Crystal & Space group & Case & lab value & Method & Remark & Result \\
\hline
AgAl & Cmmm & under 10 GPa & - & r²SCAN+D3(BJ) & - & DOS near E_F (about ±0.2 eV) 0.231 states/eV per atom; average v_F 10.43 10⁵ m/s \\
hexagonal close-packed Ru & - & +2.25% (0001) biaxial strain, out-of-plane dimension fixed & - & DFT-PBEsol & - & frequency of the lowest Γ-point optical mode (negative values denote imaginary frequencies) 188.0 cm⁻¹ \\
Cu2InGaO4 & P2/m & - & - & DFT (LDA) & - & CBM effective mass 0.49 m_e \\
SiGe7 & P-43m & - & - & DFT (LDA) & - & cell volume per atom 21.5 Å^3/atom \\
SrMn2P2O10 & Fddd & - & - & PBE+U & - & net magnetization 0.40 μB per atom \\
Y4MgZnS8 & F-43m & under 0.5 GPa & - & AM05 & - & cell volume per atom 23.8 Å^3/atom \\
bcc V & - & +1% equibiaxial strain in (110) & unstrained V (Im-3m): volume = 13.89 Å³/atom (diffraction) & PET-MAD-S 1.6 (machine-learned potential) & - & cell volume per atom 13.5 Å^3/atom \\
hexagonal diamond Si & - & +2.4% axial strain in the [1-100] direction & - & DFT-PBEsol & - & frequency of the lowest Γ-point optical mode (negative values denote imaginary frequencies) 92.42 cm⁻¹ \\
ZnAl2SnO6 & P-3m1 & - & - & optB88-vdW & doubtful: it includes the strain energy of another functional's geometry & formation energy per atom -2.42 eV atom⁻¹ \\
ScZnAlO4 & R3m & -1.5% equibiaxial strain in (0001) & - & DFT (LDA) & - & calculated band gap 3.33 eV \\
CaIn2Si2 & P4mm & +1% equibiaxial strain in (001) & - & PBE+D3 & doubtful & DOS near E_F (about ±0.2 eV) 0.176 states/eV per atom \\
NaAuRe2O8 & I-4 & - & - & BLYP & doubtful & reciprocal of the direction-averaged inverse hole effective mass 3.182 m_e \\